DFT results

[DFT-HSE06] monoclinic Mg2AgInSe4 (Cm): average volume per atom = 27.3 Å3/atom
[optB88-vdW] orthorhombic LaAu2ZnAl (F222) (remark: doubtful: it relaxed to a cell whose proportions differ from the given one's by over 8%): average volume per atom = 21.3 Å3/atom
[PET-MAD-S 1.6 (machine-learned potential)] trigonal Y3ScC2Se2 (P3m1): average volume per atom = 19.3 Å3/atom
[DFT-HSE06] tetragonal ScMnPb (P4/nmm): average volume per atom = 22.4 Å3/atom
[DFT-PBEsol] cubic ordered Cs0.25Rb0.75PbBr3 (Im-3m): average volume per atom = 40.3 Å3/atom
[DFT-r2SCAN] monoclinic Na2HgF4 (C2/m): average volume per atom = 14.8 Å3/atom
[SevenNet-0 (machine-learned potential)] monoclinic CoVS3 (P2_1/m): average volume per atom = 15.1 Å3/atom
[CHGNet 0.3.0+D3(BJ) (machine-learned potential)] monoclinic ordered Sr0.5Ca0.5Ni2F6 (C2/m): average volume per atom = 13.4 Å3/atom
[SevenNet-0 (machine-learned potential)] RbNaCdTe2 (Cccm): average volume per atom = 37.6 Å3/atom
[DFT-PBEsol] orthorhombic CdSiSbAs (I2_12_12_1): average volume per atom = 26.7 Å3/atom
[DFT-PBEsol] rock-salt PbTe: average volume per atom = 33.4 Å3/atom [measured: volume 33.36 Å³/atom (120 K, diffraction)]
[BEEF-vdW] monoclinic La8P4Se3 (C2/m): average volume per atom = 29.8 Å3/atom
[MACE-MPA-0 (machine-learned potential)] monoclinic FeRh4Ni (Pm): average volume per atom = 13.5 Å3/atom
[HSE06+D3] monoclinic BiSb3S3Te3 (Pm): average volume per atom = 30.3 Å3/atom
[DFT-r2SCAN] tetragonal SrIrSi (P4/nmm): average volume per atom = 24.7 Å3/atom
[DFT-r2SCAN] tetragonal ordered Hf0.5Ti2.5ZrO (I4/mmm): average volume per atom = 15.8 Å3/atom